First-principles data

| Formula | Space group | experiment | Method | Average volume per atom [Å³ per atom] |
|---|---|---|---|---|
| La4SnBi2Te | I-4m2 | - | r²SCAN+rVV10 | 35.5 |
| triclinic Pt2 S6 V1 | P-1, No. 2 | - | r²SCAN+rVV10 | 19.4 |
| tetragonal Mo2 O8 Sm1 Tl1 | P4/nnc, No. 126 | - | r2SCAN meta-GGA | 15.5 |
| triclinic C9H7N3OS | P-1, No. 2 | volume 10.97 Å³/atom (298 K, diffraction) | r²SCAN+rVV10 | 10.2 |
| orthorhombic Ga2 Ir1 Sc6 | Immm, No. 71 | - | r2SCAN meta-GGA | 20.4 |
| orthorhombic Al1 H5 Sr1 | Pbcm, No. 57 | volume 10.49 Å³/atom (diffraction) | r2SCAN meta-GGA | 10.4 |
| monoclinic ordered La2BiAs0.5P0.5 | P2/m, No. 10 | - | r²SCAN+rVV10 | 32.2 |
| orthorhombic Co4 Fe1 Pt3 | Immm, No. 71 | - | r2SCAN meta-GGA | 12.9 |
| tetragonal trizinc diantimonide (Zn3Sb2) | P-421m, No. 113 | - | r2SCAN meta-GGA | 23.3 |
| monoclinic Ag3 La2 Zn1 | Cm, No. 8 | - | r2SCAN meta-GGA | 23.8 |
| orthorhombic Ba2 Ni3 Si5 | Ibam, No. 72 | - | r2SCAN meta-GGA | 19.9 |
| Pt2RhSe6 | C2/m | - | r²SCAN+rVV10 | 20.1 |